Li3CrH6 (C2/m, #12) by PBEsol -> maximum local spin moment 2.812 μ_B
hedenbergite (CaFeSi2O6), spin-polarized, FM by LDA+U -> maximum local spin moment 3.608 μ_B
Cs2FeBrF6 (I4/mmm, #139), ↑↓↑↓ spin stacking of (110) planes by PBEsol -> maximum local spin moment 4.046 μ_B, energy relative to the ferromagnetically initialized state -1.90 meV per Fe atom
α-Sr2VO4 (I4/mmm), -1% biaxial strain in the (100) plane by HSE06 (remark: doubtful: the cells may be in different spin or electronic states, so their differences needn't come from the stated change) -> maximum local spin moment 0.945 μ_B
cubic K2ReCl6, uniaxially strained by +3% along [001] by r²SCAN (remark: not the ground state) -> maximum local spin moment 2.489 μ_B, strain energy 1.166 meV per atom, longitudinal stress in uniaxial tension (+) or compression (−) 0.565 GPa [experiment: unstrained K2ReCl6 (Fm-3m): ordered moment 2.6 μB (for Re, neutron diffraction)]
Mn3FePb2F12 (C2, #5) by LDA+U -> maximum local spin moment 4.645 μ_B
VTe2 (P63mc), at 2 GPa by HSE06 (remark: doubtful) -> maximum local spin moment 1.807 μ_B
C14H22CuN4 (P-1, #2), under 1 GPa pressure by LDA -> maximum local spin moment 0.482 μ_B
U3O8 (Cmcm) by BEEF-vdW -> maximum local spin moment 0.854 μ_B
Sr2CrTaO6 (I4/m, #87) by PBEsol+SOC (remark: not the ground state) -> maximum local spin moment 2.663 μ_B, maximum absolute site-resolved orbital moment m_orb 0.047 μ_B
MnS2 (P6_3mc, #186), parallel spins by LDA -> maximum local spin moment 2.198 μ_B [experiment: MnS2 (pyrite, Pa-3): ordered moment 5 μB (for Mn)]
V3SnO8 (P2, #3) by LDA+U -> maximum local spin moment 1.065 μ_B
MnCO3 (P2/c, #13), ↑↑↓ by HSE06 -> maximum local spin moment 4.608 μ_B, energy relative to the ferromagnetically initialized state -6.794 meV per Mn atom [experiment: MnCO3 (calcite, R-3c): ordered moment 5 μB (for Mn)]
BaMoV2O8 (P-3m1, #164) by HSE06 -> maximum local spin moment 0.953 μ_B
RbCrSe2 (C2/c, #15) by r2SCANh -> maximum local spin moment 2.872 μ_B
NaCuMnSe2 (Cm, #8), biaxially strained by +1.6% in the (001) plane, cell otherwise fixed by PBEsol -> maximum local spin moment 3.858 μ_B, strain energy 3.511 meV per atom, average of the two in-plane principal stresses (tension taken as positive) 1.781 GPa
RaMnWO6 (P312, #149), under 6 GPa pressure by HSE06 -> maximum local spin moment 2.931 μ_B
Cs2FeSe2 (Ibam, #72) by HSE06 -> maximum local spin moment 3.571 μ_B
Ba2UMnS6 (Fm-3m, #225), +1.5% strain along the [110] axis, no transverse cell relaxation by HISS -> maximum local spin moment 4.169 μ_B
V2GaS4 (Fd-3m, #227) by PBEsol+SOC (remark: not the ground state) -> maximum local spin moment 2.074 μ_B, maximum absolute site-resolved orbital moment m_orb 0.046 μ_B
OsS2Br12 (C2/m, #12), in the OsSe2Br12 lattice by HSE06 -> maximum local spin moment 1.390 μ_B
Ba6Ni5O15 (R32, #155), +1% equibiaxial strain in (10-10) by HSE06 -> maximum local spin moment 1.701 μ_B
IrCr2SbO8 (Cmmm, #65), uniaxially strained by -0.75% along [001] by HSE06 (remark: doubtful) -> maximum local spin moment 2.793 μ_B
MnGeO3 (R32, #155) by r2SCAN+rVV10 (remark: not the ground state) -> maximum local spin moment 4.258 μ_B [experiment: MnGeO3 (orthorhombic, Pbca): ordered moment 4.37 μB (for Mn, 1.1 K, Mn I site)]
Cs2MoBr5I (I4mm), -2.25% biaxial strain in the (001) plane by HSE06 (remark: doubtful: the cells may be in different spin or electronic states, so their differences needn't come from the stated change) -> maximum local spin moment 1.726 μ_B
YV2O6 (C2/m, #12) by r²SCAN -> maximum local spin moment 0.543 μ_B
SrMnBi2 (I-4m2, #119), under 1.5 GPa pressure by N12 -> maximum local spin moment 3.360 μ_B [experiment: SrMnBi2 (I4/mmm): ordered moment 3.75 μB (for Mn, at 10 K, by neutron diffraction, on a single crystal)]
Li3UO4 (I4/mmm, #139) by PBEsol+U -> maximum local spin moment 0.806 μ_B
YTiTa2O8 (I-4, #82) by MGGAC -> maximum local spin moment 0.926 μ_B
CmS2 (P2_1/m, #11), uniaxially strained by -0.8% along [001] by PBEsol+D4 -> maximum local spin moment 6.495 μ_B, strain energy 0.560 meV per atom, longitudinal stress in uniaxial tension (+) or compression (−) -1.187 GPa
Gd2Ni7AlP3 (I-4m2, #119) by PBE+U -> maximum local spin moment 6.880 μ_B
SrCr2O5 (P2_1/m, #11) by rMS-RPBEl -> maximum local spin moment 1.893 μ_B